How well do first-principles methods describe monoclinic SiP2O7 (P21/c)?

Volume: expt.: 11.01 Å³/atom (diffraction) | calculated: r2SCAN 10.88 Å³/atom; r2SCAN+rVV10 10.67 Å³/atom